Simulation summary

r2SCAN run on TaRu3 in I4/mmm, No. 139, on the lattice of WRu3 finished: resistivity from phonons at 300 K (in the basal plane) = 15.74 μΩ cm, resistivity from phonons at 300 K (along c) = 14.60 μΩ cm, electron-phonon coupling constant λ = 0.694, electrons' mean free path at 300 K = 4.350 nm
r2SCAN run on NbRuMo4 in P3m1, No. 156 finished: resistivity from phonons at 300 K (in the basal plane) = 39.06 μΩ cm, resistivity from phonons at 300 K (along c) = 28.20 μΩ cm, electron-phonon coupling constant λ = 0.692, electrons' mean free path at 300 K = 3.934 nm
r2SCAN run on ZrVB4 in P6/mmm, on the lattice of TaVB4 finished: resistivity from phonons at 300 K (in the basal plane) = 6.122 μΩ cm, resistivity from phonons at 300 K (along c) = 8.803 μΩ cm, electron-phonon coupling constant λ = 0.314, electrons' mean free path at 300 K = 14.57 nm
r2SCAN run on BaRh2In in R-3m, No. 166 finished: resistivity from phonons at 300 K (in the basal plane) = 39.42 μΩ cm, resistivity from phonons at 300 K (along c) = 145.5 μΩ cm, electron-phonon coupling constant λ = 1.008, electrons' mean free path at 300 K = 5.260 nm
r2SCAN run on Zr6AlSn in P4/mmm finished: resistivity from phonons at 300 K (in the basal plane) = 66.78 μΩ cm, resistivity from phonons at 300 K (along c) = 79.99 μΩ cm, electron-phonon coupling constant λ = 0.724, electrons' mean free path at 300 K = 3.123 nm
r2SCAN run on Mg6AgSn in P4/mmm, No. 123, on the lattice of Mg6InSn finished: resistivity from phonons at 300 K (in the basal plane) = 10.70 μΩ cm, resistivity from phonons at 300 K (along c) = 9.769 μΩ cm, electron-phonon coupling constant λ = 0.414, electrons' mean free path at 300 K = 11.97 nm
r2SCAN run on HfNb2Mo3 in P4/mmm, No. 123 finished: resistivity from phonons at 300 K (in the basal plane) = 11.96 μΩ cm, resistivity from phonons at 300 K (along c) = 18.84 μΩ cm, electron-phonon coupling constant λ = 0.618, electrons' mean free path at 300 K = 5.710 nm
PBEsol run on Co2TiSi2 in I4/mmm, No. 139, on the lattice of Co2HfSi2 finished: resistivity from phonons at 300 K (in the basal plane) = 30.18 μΩ cm, resistivity from phonons at 300 K (along c) = 12.79 μΩ cm, electron-phonon coupling constant λ = 0.284, electrons' mean free path at 300 K = 5.903 nm
r2SCAN run on MgLaAu2Zn2 in P-3m1, No. 164 finished: resistivity from phonons at 300 K (in the basal plane) = 28.42 μΩ cm, resistivity from phonons at 300 K (along c) = 73.37 μΩ cm, electron-phonon coupling constant λ = 0.820, electrons' mean free path at 300 K = 4.540 nm
r2SCAN run on PtZnAg2 in P4mm, No. 99, on the lattice of PtAuAg2 finished: resistivity from phonons at 300 K (in the basal plane) = 5.186 μΩ cm, resistivity from phonons at 300 K (along c) = 5.261 μΩ cm, electron-phonon coupling constant λ = 0.252, electrons' mean free path at 300 K = 20.87 nm
r2SCAN run on ZrZnGa2 in P4/mmm, No. 123 finished: resistivity from phonons at 300 K (in the basal plane) = 7.877 μΩ cm, resistivity from phonons at 300 K (along c) = 7.215 μΩ cm, electron-phonon coupling constant λ = 0.231, electrons' mean free path at 300 K = 19.05 nm
r2SCAN run on Y2LiSb4 in P-4m2, on the lattice of Y2ZnSb4 finished: resistivity from phonons at 300 K (in the basal plane) = 20.69 μΩ cm, resistivity from phonons at 300 K (along c) = 133.7 μΩ cm, electron-phonon coupling constant λ = 0.506, electrons' mean free path at 300 K = 6.548 nm
PBEsol run on GeHf2SiSb2 in P-4m2, on the lattice of GeNb2SiSb2 finished: resistivity from phonons at 300 K (in the basal plane) = 10.99 μΩ cm, resistivity from phonons at 300 K (along c) = 37.23 μΩ cm, electron-phonon coupling constant λ = 0.262, electrons' mean free path at 300 K = 12.81 nm
PBEsol run on Zr2TiC3 in I4/mmm finished: resistivity from phonons at 300 K (in the basal plane) = 23.28 μΩ cm, resistivity from phonons at 300 K (along c) = 21.29 μΩ cm, electron-phonon coupling constant λ = 0.203, electrons' mean free path at 300 K = 16.28 nm
PBEsol run on VW in R-3m, No. 166, 4 + 4 superlattice finished: resistivity from phonons at 300 K (in the basal plane) = 9.232 μΩ cm, resistivity from phonons at 300 K (along c) = 8.629 μΩ cm, electron-phonon coupling constant λ = 0.389, electrons' mean free path at 300 K = 7.909 nm
PBEsol run on AgNi2In in P6_3/mmc, No. 194, on the lattice of MgNi2In finished: resistivity from phonons at 300 K (in the basal plane) = 13.68 μΩ cm, resistivity from phonons at 300 K (along c) = 12.16 μΩ cm, electron-phonon coupling constant λ = 0.314, electrons' mean free path at 300 K = 8.212 nm
r2SCAN run on Sc3Cu4Si2 in P-62m, No. 189, on the lattice of Sc3Zn4Si2 finished: resistivity from phonons at 300 K (in the basal plane) = 35.84 μΩ cm, resistivity from phonons at 300 K (along c) = 18.68 μΩ cm, electron-phonon coupling constant λ = 0.351, electrons' mean free path at 300 K = 5.527 nm
PBEsol run on hafnium indium carbide MAX phase in P6_3/mmc, No. 194, at 4 GPa finished: resistivity from phonons at 300 K (in the basal plane) = 8.444 μΩ cm, resistivity from phonons at 300 K (along c) = 39.68 μΩ cm, electron-phonon coupling constant λ = 0.156, electrons' mean free path at 300 K = 17.16 nm [lab value: Hf2InC (211 MAX phase, P63/mmc) at ambient pressure: resistivity = 55 μΩ cm (300 K); Hf2InC (P63/mmc) at ambient pressure: resistivity = 20 μΩ cm (polycrystal, 295 K)]
r2SCAN run on HfZr2Pd in P4/mmm, No. 123 finished: resistivity from phonons at 300 K (in the basal plane) = 42.55 μΩ cm, resistivity from phonons at 300 K (along c) = 50.02 μΩ cm, electron-phonon coupling constant λ = 0.612, electrons' mean free path at 300 K = 3.255 nm
r2SCAN run on NbPd6Sb in P4/mmm, No. 123 finished: resistivity from phonons at 300 K (in the basal plane) = 38.77 μΩ cm, resistivity from phonons at 300 K (along c) = 47.06 μΩ cm, electron-phonon coupling constant λ = 0.322, electrons' mean free path at 300 K = 4.947 nm
r2SCAN run on CuGaZn in P4/nmm, No. 129 finished: resistivity from phonons at 300 K (in the basal plane) = 5.984 μΩ cm, resistivity from phonons at 300 K (along c) = 7.745 μΩ cm, electron-phonon coupling constant λ = 0.471, electrons' mean free path at 300 K = 12.74 nm
r2SCAN run on PtB in I41/amd, on the lattice of NiB finished: resistivity from phonons at 300 K (in the basal plane) = 12.08 μΩ cm, resistivity from phonons at 300 K (along c) = 29.03 μΩ cm, electron-phonon coupling constant λ = 0.517, electrons' mean free path at 300 K = 7.672 nm
r2SCAN run on Cu5Si in P-62m finished: resistivity from phonons at 300 K (in the basal plane) = 8.299 μΩ cm, resistivity from phonons at 300 K (along c) = 5.079 μΩ cm, electron-phonon coupling constant λ = 0.330, electrons' mean free path at 300 K = 13.14 nm
r2SCAN run on HfPd2Al in P63/mmc finished: resistivity from phonons at 300 K (in the basal plane) = 18.50 μΩ cm, resistivity from phonons at 300 K (along c) = 39.04 μΩ cm, electron-phonon coupling constant λ = 0.441, electrons' mean free path at 300 K = 6.396 nm [lab value: HfPd2Al (Fm-3m): electron–phonon coupling constant = 0.68 (polycrystal, by McMillan's formula, inverted McMillan formula from Tc and the Debye temperature)]